We ran HSE06@PBE on Cd5HgS5Se (P3m1, #156) and found that its calculated band gap is 1.35 eV.

When Hf2Zr2TiN5 (R-3m, #166) (+0.5% biaxial strain in the (0001) plane) is calculated with DFT-PBEsol, the calculated band gap is 0.00 eV.

When RuWNiAl (F-43m, #216) (on the lattice of RuCoNiAl) is calculated with DFT-PBE, the calculated band gap is 0.00 eV.

When PdAu (R-3m, #166) (+1.6% biaxial strain in the (0001) plane) is calculated with DFT-r2SCAN, the calculated band gap is 0.00 eV.

We ran vdW-DF-cx on Rb2Ni3S4 (Fmmm, #69) (-2.25% uniaxial strain along [010], other dimensions held) and found that its calculated band gap is 0.57 eV.

When SnSi3O8 (P3, #143) is calculated with DFT-r2SCAN, the calculated band gap is 4.17 eV.

We ran HSE06@PBE on Ge2SiN4 (Imma) and found that its calculated band gap is 3.45 eV.

We ran DFT-PBE on V4CN3 (P3m1, #156) (-2.25% uniaxial strain along [11-20]) and found that its calculated band gap is 0.00 eV.

We ran r2SCANh on Ge4ScBi3Te10 (Pm) (-0.75% biaxial strain in the (001) plane) (remark: doubtful: the step to a band edge, which was taken from another method's bands, may not hold here) and found that its calculated band gap is 1.08 eV.

When Pb4Cd2Se4TeS (Amm2, #38) is calculated with DFT (LDA), the calculated band gap is 0.00 eV.

When MnCo (P-6m2) is calculated with LDA (VWN), the calculated band gap is 0.00 eV.

When Nb2TiRe (P2/m, #10) (-2.4% biaxial strain in the (001) plane) is calculated with DFT-PBEsol, the calculated band gap is 0.00 eV.

We ran HSE06@PBE on rock salt barium sulphide (+1.5% biaxial strain in the (001) plane) and found that its calculated band gap is 3.04 eV. Measurements on unstrained BaS (rock salt, Fm-3m) find a band gap of 3.78 eV (indirect).

We ran GW (G0W0 from PBE) on cubic SrSnO3 (Pm-3m) (at 3 GPa) and found that its calculated band gap is 2.70 eV. Experiment gives SrSnO3 (orthorhombic, Pnma) at ambient pressure an optical gap of 3.88 eV (powder, UV-Vis reflectance).

We ran GFN1-xTB (tight binding) on 2H-SiGe (-1.2% uniaxial strain along [0001]) and found that its calculated band gap is 0.40 eV. In experiments on Si0.5Ge0.5 (alloy, amorphous), the optical gap is 1.45 eV (film, hydrogenated a-Si,Ge:H, about 50 at.% Ge, glow discharge, Tauc plot).

We ran DFT (LDA) on In4HfZrSi2O14 (Cm) (on the lattice of Y4HfZrSi2O14) and found that its calculated band gap is 2.53 eV.

When Na2LiScCl6 (Fm-3m) is calculated with DFT (LDA), the calculated band gap is 3.62 eV.

When GaAl3N4 (Cm) (-0.75% biaxial strain in the (001) plane) is calculated with HSE06@PBE, the calculated band gap is 4.93 eV. Experiment gives Al0.75Ga0.25N (alloy, wurtzite, P63mc) a band gap of 5.25 eV (film, 300 K, deep-UV photoluminescence).

When W3MoO12 (P4/mmm, #123) (at 6 GPa) is calculated with DFT-PBE, the calculated band gap is 0.31 eV.

When CaSrSn2O6 (P4/mmm, #123) (at 12 GPa) is calculated with SCAN, the calculated band gap is 3.20 eV.

When LiScO2 (P63/mmc) is calculated with DFT-r2SCAN, the calculated band gap is 4.34 eV.

When CaMgB8 (Pmn21, #31) (-1% biaxial strain in the (001) plane) is calculated with DFT-PBE (remark: doubtful: the gap is so narrow that the bands may be crossed or inverted), the calculated band gap is 0.09 eV.

When Ce2SnSiO8 (I-4m2, #119) (-1% biaxial strain in the (110) plane) is calculated with PBE0, the calculated band gap is 3.71 eV.

We ran PBE0@PBE on HfS2 (hafnium disulphide) (Fd-3m, #227) (-1% biaxial strain in the (111) plane) and found that its calculated band gap is 2.14 eV. Experiment gives unstrained HfS2 (P-3m1) a band gap of 1.96 eV (indirect).